Task: estimate the PBEsol result for the (0001) facet of β-Si3N4 (4.4 Å film).
Answer: calculated energy gap 1.20 eV
Experimentally, bulk Si3N4 (amorphous) has a band gap of 5.0 eV (approximate value).

Task: estimate the r²SCAN+D3(BJ) result for a neutral Te vacancy (V_Te) (site 3 of 5) in MgZn4Te5 (space group Cm) (30-atom cell, from the pure elements) (remark: doubtful: it includes the strain energy of another functional's geometry).
Answer: formation energy 3.66 eV

Task: estimate the HSE06@PBE result for a sheet of MoSSe (space group Cm) (3 layers).
Answer: calculated energy gap 1.44 eV
Experimentally, MoSSe (P3m1) has an optical gap of 1.78 eV (film, 1 layer, 0 K, photoluminescence of the neutral exciton).

Q: What does SCAN give for ZrMo2S6 (space group Cm)?
A: The calculated energy gap is 0.00 eV.

Q: What does PBEsol give for a neutral In vacancy in In2GaAlO6 (space group P-6m2) (30-atom cell)?
A: The calculated widest DOS gap near the Fermi level EF is 1.987 eV and the calculated E_gap (HOMO-LUMO) is 0.000 eV.

Q: What does PBEsol give for the (10-10) facet of ZrN (space group P63/mmc) (8.2 Å film)?
A: The electronic density of states near the Fermi level (within about 0.2 eV) is 0.379 states/eV per atom.

Q: What does PET-MAD-S 1.6 (machine-learned potential) give for the (11-20) facet of CuPt-ordered GaAlAs2 (space group R3m) (10.0 Å film)?
A: The E_surf is 0.78 J m⁻².

Q: What does r²SCAN+rVV10 give for Mg2FeClBr5 (space group P3m1)?
A: The electronic density of states near the Fermi level (within about 0.4 eV) is 0.247 states/eV per atom, the spin polarization P close to the Fermi level is -100 % and the maximum local spin moment is 3.581 μ_B.

Task: estimate the SevenNet-l3i5 (machine-learned potential) result for Sb substituting for Sn (site 2 of 2) in SnGe2 (space group P3m1) (1 in 8).
Answer: energy of substitution 0.44 eV

Q: What does PET-OMat-S (machine-learned potential) give for Mn2VPO7 (space group Cm)?
A: The average volume per atom is 12.6 Å³/atom.

Task: estimate the HSE06@PBE result for the (010) facet of o-HfO2 (space group Pca21) (10.1 Å film).
Answer: calculated lowest direct band-gap energy E_dir 5.316 eV
Measurements on bulk HfO2 (phase not stated) find a smallest direct gap of 5.9 eV.

Q: What does PBE give for a neutral Sc vacancy (V_Sc) (site 2 of 2) in GaSc3O6 (space group R-3) (40-atom cell)?
A: The net magnetic moment of the simulation cell (spin only) is 3 μ_B and the maximum local spin moment is 0.519 μ_B.

Task: estimate the PBE result for GeSc2Se2S2 (space group Imm2).
Answer: crystal density 4.053 g cm⁻³, avg. NN distance rNN 2.576 angstrom, lattice parameter a 5.386 angstrom, lattice parameter b 5.409 angstrom, cell parameter along the c axis 10.82 angstrom and mean separation ⟨d⟩ between selenium and its 4 closest neighbors 2.742 angstrom

Q: What does r2SCAN give for the (11-20) surface of CaGa2 (space group P63/mmc) (4.5 Å film) (remark: doubtful)?
A: The vacuum work function is 3.36 eV.

Q: What does HSE06 give for WMoSTe3 (space group P3m1)?
A: The calculated widest DOS gap near the Fermi level EF is 0.669 eV and the calculated E_gap (HOMO-LUMO) is 0.669 eV.

Q: What does LDA give for a substitutional Cl impurity at the Se site (Cl_Se) in SnSSe (space group P3m1) (under -1.2% of biaxial strain in the (0001) plane, 1 in 9) (remark: doubtful: it includes the strain energy of another functional's geometry)?
A: The energy of substitution is -1.05 eV.

Q: What does PBE give for Cd2Hg3Se2Te3 (space group Cm)?
A: The enthalpy of formation is -0.32 eV per atom.

Task: estimate the PBE result for ScInO3 (space group C2/m).
Answer: separation of the closest pair of atoms 2.013 angstrom

Q: What does PBEsol give for a neutral In antisite on the P site (In_P) (site 5 of 6) in In2Ga3AlP6 (space group P3m1) (36-atom cell)?
A: The average outward relaxation of the first-neighbor shell around the defect is 0.222 angstrom and the largest atomic shift in the host crystal is 0.247 angstrom.

Q: What does PBEsol give for Bi5Si3 (space group Pm-3m)?
A: The average volume per atom is 27.1 Å³/atom.

Task: estimate the PBE result for the (010) surface of Sc4AlGaN6 (space group C2/m) (9.2 Å film).
Answer: electron affinity χ 2.39 eV

Task: estimate the LDA result for a neutral Mg interstitial (Mg_i) in MgAl2 (space group P-3m1) (24-atom cell).
Answer: electronic density of states near the Fermi level (within about 0.4 eV) 0.398 states/eV per atom

Task: estimate the BLYP result for Ag4SO (space group P-43m).
Answer: enthalpy of formation -0.19 eV per atom

Q: What does PBEsol give for Pd3IrPt2Ge3 (space group Pm)?
A: The average volume per atom is 15.0 Å³/atom.